Simulation summary

We ran PBE on B1 ZrC (remark: without LO-TO splitting) and found that its highest zone-center phonon is 417 cm-1. Experiment gives it a zone-centre TO phonon of 13 THz (zone-centre optical mode, TO and LO not distinguished).

When alpha-GaF3 (in the unit cell of AlF3) is calculated with PBE0, the calculated smallest direct gap is 8.194 eV. Experiment gives unstrained GaF3 (R-3c) a band gap of 9.8 eV.

When GaAlBi2 (P-4m2) (+1% strain applied along the [001] axis) is calculated with LDA, the calculated band gap is 0.0 eV.

We ran LAK on Ta5NbN3 (Cm) (-1% biaxial strain in the (001) plane) and found that its density of states within about 0.2 eV of the Fermi level is 0.319 states/eV per atom.

We ran EAM (force field) on TaCo3 (P63/mmc) (under an applied pressure of 5 GPa) and found that its enthalpy relative to the R-3m structure is -2.36 meV/atom.

When Ru6Ir (P-3m1) (under an applied pressure of 3 GPa) is calculated with PBEsol, the change in volume is -0.825 %.

We ran revPBE on CoAgSi2 (Pmc21) (-3% biaxial strain in the (100) plane) and found that its density of states within about 0.2 eV of the Fermi level is 0.350 states/eV per atom.

When HfWFe2 (P4/mmm) is calculated with SevenNet-l3i5 (machine-learned potential), the shear modulus (Hill average) is 42.36 GPa, the Young's modulus (Hill average) is 118.3 GPa, the Poisson's ratio (Hill average) is 0.397, the longitudinal speed of sound in a polycrystal is 4.289 km/s, the transverse speed of sound in a polycrystal is 1.774 km/s and the elastic Debye temperature is 244.4 K.

When NiCoC2O6 (R-3) is calculated with PBE (remark: doubtful: it includes the strain energy of another functional's geometry), the formation energy is -1.1 eV/atom.

We ran PW91 on BaCaSn2O6 (P4/mmm) (remark: doubtful) and found that its hole mass (harmonic mean over directions) is 1.074 m_e.

We ran PET-OMat-S (machine-learned potential) on Y2SiWO8 (I-4) (+1.5% strain applied along the [001] axis) and found that its energy relative to the unstrained cell is 1.438 meV/atom and its uniaxial stress, positive in tension is 2.571 GPa.

When GaAs (P63/mmc) is calculated with SCAN, the calculated band gap is 0.0 eV. As measured, GaAs (zincblende, F-43m) has a band gap of 1.4 eV.

We ran PBE on Tb2Fe17C2 (C2/m) and found that its lattice constant a is 9.624 Å, its lattice constant b is 8.584 Å, its lattice constant c is 6.474 Å and its β of the conventional cell is 98.60 °.

When β-Si3N4 (P63/m) is calculated with LDA, the calculated band gap is 4.0 eV. Experimentally, Si3N4 (amorphous) has a band gap of 5.0 eV (approximate value).

When TlGeI3 (R3m) is calculated with PET-OMat-S (machine-learned potential) (remark: without LO-TO splitting), the highest zone-center phonon is 146 cm-1.

When MoNb7N8 (P2/m) is calculated with WC, the formation energy is -1.3 eV/atom.

When PtCu5 (C2/m) (+0.5% uniaxial strain along [001]) is calculated with r²SCAN, the lattice constant a is 10.70 Å, the lattice constant b is 2.696 Å, the lattice constant c is 5.257 Å, the density is 11.59 g/cm³, the mean distance to the nearest neighbour is 2.519 Å and the shortest distance from Pt to its first shell of neighbours is 2.598 Å.

We ran PBEsol on InAg7O4 (C2/m) ((001) plane strained biaxially by +0.75%) and found that its volume is 18 Å³/atom.

We ran HSE06@PBE on Sn2S3Se (P3m1) (+1.5% biaxial strain in (0001), no Poisson relaxation) and found that its calculated band gap is 1.3 eV.

When bcc Al is calculated with PBEsol, the volume is 17 Å³/atom. In the lab, Al (Fm-3m) shows a volume of 16.60 Å³/atom (diffraction).

We ran HSE06 on pyrochlore Lu2Ti2O7 ((001) plane strained biaxially by -1%) and found that its calculated smallest direct gap is 4.080 eV.

When cubic WO3 (ε = -1.5% along [110], all other strain components zero) is calculated with r²SCAN, the energy relative to the unstrained cell is 4.687 meV/atom and the uniaxial stress, positive in tension is -6.732 GPa.

We ran SevenNet-l3i5 (machine-learned potential) on Ca3CdF8 (Cmmm) (-2% strain applied along the [001] axis) and found that its energy relative to the unstrained cell is 1.402 meV/atom and its uniaxial stress, positive in tension is -1.610 GPa.

When sphalerite (ZnS) is calculated with PBEsol, the lattice constant a is 5.359 Å, the density is 4.206 g/cm³, the mean distance to the nearest neighbour is 2.320 Å and the shortest distance from Zn to another atom is 2.320 Å. Measurements on ZnS (F-43m) find a = 5.415 Å (diffraction) and a density of 4.1 g/cm³ (β (cubic), theoretical density).